First-principles data

PBEsol predicts that rhombohedral NaMoSO (R3m) has a density of states N(E) averaged over approximately EF ± 0.2 eV of 0.396 states/eV per atom and a Fermi velocity averaged over the Fermi surface of 4.579 10⁵ m/s.
PBEsol predicts that C15 TaV2 has a density of states N(E) averaged over approximately EF ± 0.2 eV of 1.492 states/eV per atom.
r²SCAN gives InAuO (Cmme) (at 12 GPa) a density of states N(E) averaged over approximately EF ± 0.2 eV of 0.124 states/eV per atom.
PW91 gives tetragonal ordered CoGe0.4Si0.6 (P4/mmm) (+1% biaxial strain in the (001) plane) a density of states N(E) averaged over approximately EF ± 0.2 eV of 0.621 states/eV per atom, a spin polarization near EF of -33.26 % and a largest atomic spin magnetic moment of 0.685 μB.
PBEsol predicts that SnSi3C2Ge2 (Cmm2) (at 5 GPa) has a density of states N(E) averaged over approximately EF ± 0.2 eV of 0.207 states/eV per atom.
rSCAN predicts that BaSn2PAs (P4mm) (at 6 GPa) (remark: doubtful) has a density of states N(E) averaged over approximately EF ± 0.2 eV of 0.366 states/eV per atom.
rSCAN gives orthorhombic InSb (Pmmn) (-1% uniaxial strain along [010]) a density of states N(E) averaged over approximately EF ± 0.2 eV of 0.400 states/eV per atom and a Fermi velocity averaged over the Fermi surface of 11.35 10⁵ m/s.
WC gives cubic HfWSi (F-43m) a density of states N(E) averaged over approximately EF ± 0.2 eV of 0.879 states/eV per atom and a Fermi velocity averaged over the Fermi surface of 2.166 10⁵ m/s.
PBEsol gives orthorhombic ordered Ta0.5Nb0.5Mo (Imm2) a density of states N(E) averaged over approximately EF ± 0.2 eV of 0.584 states/eV per atom, a Fermi velocity averaged over the Fermi surface of 6.525 10⁵ m/s, a directionally averaged bare plasma frequency of 7.052 eV and a direction-averaged resistivity scaling figure of merit (ρ0λ) of 7.909 10⁻¹⁶ Ω m².
LDA predicts that Pt5Rh3 (I4/mmm) (+1% biaxial strain in the (001) plane) has a density of states N(E) averaged over approximately EF ± 0.2 eV of 1.721 states/eV per atom, an elastic strain energy of 3.122 meV per atom and an average in-plane normal stress (+ tensile, − compressive) of 3.583 GPa.
PBE gives orthorhombic Hf3AlN (Cmcm) a density of states N(E) averaged over approximately EF ± 0.2 eV of 0.482 states/eV per atom.
PBEsol gives rhombohedral InBSb2 (R3m) a density of states N(E) averaged over approximately EF ± 0.2 eV of 0.235 states/eV per atom and a Fermi velocity averaged over the Fermi surface of 4.673 10⁵ m/s.
Experimentally, La2NiTiO6 (P21/c) at ambient pressure has an ordered moment of 2.05 μB (for Ni, 1.5 K, neutron powder diffraction). PBE predicts that tetragonal La2NiTiO6 (P4/mmm) (at 6 GPa) has a density of states N(E) averaged over approximately EF ± 0.2 eV of 0.163 states/eV per atom, a spin polarization near EF of 10.02 % and a largest atomic spin magnetic moment of 0.523 μB.
PBE predicts that a 2D slab of NbTe2 (on the lattice of MoTe2) has a density of states N(E) averaged over approximately EF ± 0.2 eV of 1.239 states/eV per atom.
LAK predicts that hexagonal MoReS4 (P-6m2) (at 8 GPa) has a density of states N(E) averaged over approximately EF ± 0.2 eV of 0.420 states/eV per atom.
Measurements on Nb (Im-3m) find a melting point of 2470 °C (rounded to nearest 10 C). PBEsol predicts that Nb (Im-3m) has a density of states N(E) averaged over approximately EF ± 0.2 eV of 1.465 states/eV per atom, a Fermi velocity averaged over the Fermi surface of 5.782 10⁵ m/s and a melting point of 2667 K.
LAK predicts that orthorhombic Ru3Ir (Pmm2) (-1.5% biaxial strain in the (010) plane) has a density of states N(E) averaged over approximately EF ± 0.2 eV of 0.775 states/eV per atom and a Fermi velocity averaged over the Fermi surface of 6.138 10⁵ m/s.
PBE gives Li3TlTe3 (Pm-3m) (+1% biaxial strain in the (111) plane, other dimensions held) a density of states N(E) averaged over approximately EF ± 0.2 eV of 0.450 states/eV per atom, an elastic strain energy of 1.144 meV per atom and an average in-plane normal stress (+ tensile, − compressive) of 0.534 GPa.
SCAN gives tetragonal LiAu (I4_1/amd) a density of states N(E) averaged over approximately EF ± 0.2 eV of 0.310 states/eV per atom and a Fermi velocity averaged over the Fermi surface of 7.735 10⁵ m/s.
PBE gives monoclinic MgPt3N3F3 (Pm) (-2% biaxial strain in the (001) plane) a density of states N(E) averaged over approximately EF ± 0.2 eV of 0.325 states/eV per atom, an elastic strain energy of 12.94 meV per atom and an average in-plane normal stress (+ tensile, − compressive) of -7.154 GPa.
PBEsol predicts that rhombohedral LaPdCu4 (R3m) (at 6 GPa) has a density of states N(E) averaged over approximately EF ± 0.2 eV of 0.488 states/eV per atom.
r²SCAN gives trigonal W2MoTaN4 (P3m1) (-3.6% uniaxial strain along [1-100]) a density of states N(E) averaged over approximately EF ± 0.2 eV of 0.295 states/eV per atom.
PBEsol predicts that a 2D slab of ZrSnS2Se2 (+1% biaxial strain in its plane) (remark: doubtful) has a density of states N(E) averaged over approximately EF ± 0.2 eV of 0.135 states/eV per atom.
GFN1-xTB (tight binding) gives orthorhombic ordered Sn0.125Ge0.875 (Amm2) (+2% uniaxial strain along [100], other dimensions held) a density of states N(E) averaged over approximately EF ± 0.2 eV of 0.035 states/eV per atom, an elastic strain energy of 3.311 meV per atom and a longitudinal stress in uniaxial tension (+) or compression (−) of 2.002 GPa.